DFT results

At the r2SCAN+rVV10 level, the (102) surface of Si2BAs in I-42d shows a specific surface energy of 1.8 J m⁻².

At the r²SCAN level, wurtzite ZnS in No. 186 shows a shear modulus G of 35 GPa and a Young's modulus of 92 GPa. When ZnS (P63mc) is measured, the shear modulus is 33.3 GPa (single crystal) and the Young's modulus is 87.3 GPa (single crystal).

At the r2SCAN+rVV10 level, SnP₂S₆ in No. 146 shows a computed direct band gap of 1.73 eV.

At the r2SCAN+rVV10 level, defect chalcopyrite CdAl₂Se₄ in No. 82 shows a shear modulus G of 21 GPa and a Young's modulus of 55 GPa.

According to r²SCAN, GdRuSn in No. 129 has an incompressibility of 85 GPa.

At the r²SCAN level, SrMg2Bi2 in P-3m1 shows a crystallographic density D_x of 5.73 g cm⁻³, an energy above the convex hull of competing phases of -107 meV atom⁻¹ and a cohesive energy of 2.72 eV per atom.

At the r2SCAN+U level, CrMoF₆ in No. 148 shows a maximum local moment m_max of 2.38 μB, a magnetization of 0.00 T and an E(lowest non-FM order) − E(FM) of -8 meV per magnetic atom.

At the r2SCAN+U level, Cu₃MgFe₂O₈ in No. 166 shows a crystallographic density D_x of 5.29 g cm⁻³, an energy above the convex hull of competing phases of 60 meV atom⁻¹ and a DOS at E_F of 0.24 per eV per atom.

According to G₀W₀@r2SCAN, Zr2AsSe in R3m has a τ_e at 2 eV (G₀W₀) of 4.0 fs, a λ_IMFP of electrons at an energy of 2 eV (G0W0) of 1.3 nm, a λ_IMFP of electrons at an energy of 5 eV (G0W0) of 0.6 nm, a G0W0 hole lifetime at 2 eV of 3.9 fs and a G0W0 hole inelastic mean free path at 2 eV of 1.9 nm.

According to r²SCAN, the (021) surface of Mn5Fe in Cmmm has a specific surface energy of 2.0 J m⁻².

According to DD-RSH-CAM with spin-orbit coupling, olivine-type Cd2GeO4 in Pnma has a computed lowest direct band-to-band transition energy minus band gap in DD-RSH-CAM of 0.00 eV.

According to r²SCAN, Y₄Ga₂O in No. 139 has a crystallographic density D_x of 5.25 g cm⁻³, an energy above the convex hull of competing phases of 69 meV atom⁻¹, a cohesive energy of 4.89 eV per atom and a DOS at E_F of 0.25 per eV per atom.

According to r2SCAN+rVV10, In2TeSe in R3m has a V/N of 33 A^3/atom.

According to r2SCAN+rVV10, CsIOF4 in Pnma has an incompressibility of 17 GPa.

At the PBEsol level, the (010) face of Ni₂GaS₃ in No. 9 (without spin polarization) shows an electron work function of 5.5 eV.

At the r2SCAN+rVV10 level, Cd₃ZnS₄ in No. 121 shows a V/N of 23 A^3/atom.